EuSiN2 in P3m1 by PBE => magnetic moment per atom 1.73 Bohr magnetons per atom
wurtzite CrSe by LDA => magnetic moment per atom 2.00 Bohr magnetons per atom
Ba2RuPbO6 in P4/mmm, +1.2% uniaxial strain along [100] by PBE => magnetic moment per atom 0.28 Bohr magnetons per atom
SnVS2Se2 in P-6m2 by PBE+D3(BJ) => magnetic moment per atom 0.14 Bohr magnetons per atom
Fe2PtPdNi4 in Pmmm, (001) in-plane biaxial strain of +2% by PBEsol => magnetic moment per atom 1.17 Bohr magnetons per atom
ilmenite-type NiTiO3 by PBE => magnetic moment per atom 0.40 Bohr magnetons per atom [observed: saturation moment per atom 0.446 μB (in a saturating field, 1.5 K, pulsed-field magnetisation)]
HfNbTi2O8 in Cmm2 by optB88-vdW => magnetic moment per atom 0.07 Bohr magnetons per atom
Li2NaCrF6 in Fm-3m by LDA => magnetic moment per atom 0.30 Bohr magnetons per atom